1. Ga2In2SSe3 (space group P3m1), -1% [11-20] uniaxial strain: PBE+D3(BJ) lowest optical phonon at the zone centre (negative if imaginary) 17.84 cm⁻¹
2. CuAu-ordered Al0.5Ga0.5As (space group P-4m2): PBE volume 23.6 Å³/atom
3. Ni2PtCo (space group Pmmm): SevenNet-0 (machine-learned potential) lowest optical phonon at the zone centre (negative if imaginary) 87.14 cm⁻¹
4. ordered Hf0.75Zr0.25O2 (space group P-4m2), biaxial ε∥ = -1%, (001) plane: optB88-vdW calculated band gap 4.41 eV
5. CdZnS2 (space group P3m1), on the lattice of CdZnSe2: PET-OMAD-S (machine-learned potential) lowest optical phonon at the zone centre (negative if imaginary) 62.42 cm⁻¹
6. Ga3Y (space group Pm-3m), keeping the YAl3 lattice: PBEsol density of states within about 0.2 eV of the Fermi level 0.399 states/eV per atom, mean Fermi velocity 7.695 10⁵ m/s
7. NbNi3 (space group Pm-3m), at 7.5 GPa: RPBE volume 12.3 Å³/atom; vs experimental value: NbNi3 (Pmmn) at ambient pressure: volume = 12.44 Å³/atom (diffraction)
8. Al3Ga2ScN6 (space group Cm): GW (G0W0 from PBE) calculated smallest direct gap 4.434 eV